First-principles data

At the DFT (PBEsol) level, BaSeWO6 (P3) (remark: doubtful) shows a total (electronic + ionic) dielectric constant of 17.5.

At the DFT (PBEsol) level, BaNbO6Ta (Cm) ([001] axis strained by +1.5%, remaining dimensions unchanged) shows a total (electronic + ionic) dielectric constant of 16.0.

At the r²SCAN+D3(BJ) level, Al2S4Sr (I422) (ε_biax = -1.6% in the (110) plane) shows a total (electronic + ionic) dielectric constant of 8.3.

According to r²SCAN+D3(BJ)-ATM, ScTaO4 (I41/a) has a total (electronic + ionic) dielectric constant of 47.5.

At the r²SCAN+D4 level, 9R perovskite BaO3Si shows a total (electronic + ionic) dielectric constant of 20.3. Measurements on BaO3Si (P212121) find a static permittivity of 11.1 (polycrystal, 92.4% dense, Hakki-Coleman resonator).

According to r2SCAN meta-GGA, Cd2HfO6Sn (R3) (ε_biax = +3% in the (0001) plane) has a total (electronic + ionic) dielectric constant of 27.3.

According to DFT (PBEsol), GeHfN2O (Cm) has a total (electronic + ionic) dielectric constant of 7.6.

At the r2SCAN meta-GGA level, BiO6SbSnSr (R3) shows a total (electronic + ionic) dielectric constant of 11.1.

According to DFT (PBEsol), InGa2Al2N5 (Imm2) has a total (electronic + ionic) dielectric constant of 10.5.

At the DFT (PBEsol) level, BrClFr (C2/m) shows a total (electronic + ionic) dielectric constant of 8.7.

According to DFT (PBEsol), wurtzite GaP (ε_biax = +1.5% in the (11-20) plane) (remark: doubtful) has a total (electronic + ionic) dielectric constant of 12.6. In experiments on unstrained GaP (zincblende, F-43m), the static permittivity is 11.1 (300 K).

At the DFT (PBEsol) level, CO4Si (C2221) shows a total (electronic + ionic) dielectric constant of 5.2.

At the DFT (PBEsol) level, InSiCN (P3m1) shows a total (electronic + ionic) dielectric constant of 11.5.

At the r2SCAN meta-GGA level, LaN3W (P21/m) shows a total (electronic + ionic) dielectric constant of 28.6.

According to r2SCAN meta-GGA, SeSr2Te (R-3m) has a total (electronic + ionic) dielectric constant of 10.6.

According to r2SCAN meta-GGA, BiLaO6Pt (P312) has a total (electronic + ionic) dielectric constant of 14.9.

At the DFT (PBEsol) level, S3Sc2 (R-3c) shows a total (electronic + ionic) dielectric constant of 23.0.

According to DFT (PBEsol), Ba2CN2F2 (P-3m1) has a total (electronic + ionic) dielectric constant of 8.3.

At the DFT (PBEsol) level, CsF6GaZn (P312) (fixed CsZnAlF6 cell) shows a total (electronic + ionic) dielectric constant of 5.6.

At the r²SCAN+D3(BJ)-ATM level, AlGa2InO6 (R-3) (ε_biax = +1.5% in the (0001) plane) shows a total (electronic + ionic) dielectric constant of 14.0.

At the DFT (PBEsol) level, Sr4O2SBr2 (C2/m) shows a total (electronic + ionic) dielectric constant of 12.3.

According to DFT (PBEsol), CdBe7S5Se3 (P3m1) (+1% biaxial strain in the (0001) plane) has a total (electronic + ionic) dielectric constant of 8.1.

At the r²SCAN+D3(BJ) level, FrLiHgS2 (I-4m2) shows a total (electronic + ionic) dielectric constant of 12.6.

At the DFT (PBEsol) level, Br6Ge2KTl (R3) (remark: doubtful) shows a total (electronic + ionic) dielectric constant of 47.6.